[vdW-DF2] Mg3BN3 [P63/mmc]: average volume per atom = 12.8 Å³ per atom; vs measured: volume = 12.46 Å³/atom (diffraction)
[DFT-r2SCAN] BeAl2SiN4 [I-42m]: average volume per atom = 9.4 Å³ per atom
[DFT-HSE06] Ti₂CAs [No. 160]: average volume per atom = 13.0 Å³ per atom
[DFT-PBEsol] ordered CaGa₁.₅Al₀.₅ [No. 8]: average volume per atom = 20.8 Å³ per atom
[optPBE-vdW] TaMoAs2 [Imm2]: average volume per atom = 17.3 Å³ per atom
[DFT-r2SCAN] Na3CuCl4 [I-42m]: average volume per atom = 26.4 Å³ per atom
[DFT (LDA)] ordered HgSe₀.₈Te₀.₂ [No. 160]: average volume per atom = 29.3 Å³ per atom
[DFT-PBEsol] Ga₂AlP₂Sb [No. 119], pressure: 4.5 GPa: average volume per atom = 21.6 Å³ per atom
[DFT-r2SCAN] scheelite HfGeO₄: average volume per atom = 10.3 Å³ per atom; vs measured: volume = 10.34 Å³/atom (diffraction)
[PET-OMat-S+D3(BJ) (machine-learned potential)] Sc2S3 [C2/c]: average volume per atom = 20.4 Å³ per atom
[HISS] ordered Mg₀.₂Zn₀.₈Se₀.₄Te₀.₆ [No. 160]: average volume per atom = 27.0 Å³ per atom
[rigid-ion Morse (force field)] BaAl₂O₄ [No. 5], under uniaxial strain of -1.2% in the [001] direction: average volume per atom = 14.6 Å³ per atom; vs measured: unstrained BaAl2O4 (P6322): volume = 14.82 Å³/atom (diffraction)
[r2SCAN+SOC] Nb₃Mo [No. 225]: average volume per atom = 17.3 Å³ per atom
[rVV10] Bi₂STeCl₂ [No. 156]: average volume per atom = 31.0 Å³ per atom
[DFT-PBEsol] TaNbCu₃Al₃ [No. 99]: average volume per atom = 14.5 Å³ per atom
[DFT-PBEsol] KRb3Sr4Bi4 [I4mm]: average volume per atom = 45.9 Å³ per atom
[MACE-MPA-0 (machine-learned potential)] LiZnH₃ [No. 167]: average volume per atom = 9.7 Å³ per atom
[DFT-r2SCAN] FePtPdNi₅ [No. 123]: average volume per atom = 12.0 Å³ per atom
[PET-OMat-S (machine-learned potential)] Sc₂ZrMg [No. 47]: average volume per atom = 23.7 Å³ per atom
[DFT-PBEsol] AgCu₈ [No. 139], +0.8% (001) biaxial strain: average volume per atom = 12.0 Å³ per atom
[DFT-PBEsol] MgTaRh₂ [No. 225]: average volume per atom = 15.0 Å³ per atom
[PET-MAD-S 1.6 (machine-learned potential)] NaFeS₃ [No. 148] (remark: doubtful: it relaxed to a cell whose proportions differ from the given one's by over 8%): average volume per atom = 18.7 Å³ per atom
[DFT-HSE06] beta1-Cu3Al [Fm-3m]: average volume per atom = 12.5 Å³ per atom
[vdW-DF-C09] AuAl [No. 62] (remark: doubtful: it relaxed to a cell whose proportions differ from the given one's by over 8%): average volume per atom = 17.2 Å³ per atom